CsBa2Cr2F11 (I4/mmm): calculated and measured properties

Volume. Calculations give 17.17 Å³/atom with r2SCAN meta-GGA, 17.23 Å³/atom with r2SCAN+U and 17.92 Å³/atom with GGA-PBE. Measurements give 17.24 Å³/atom (293 K, diffraction).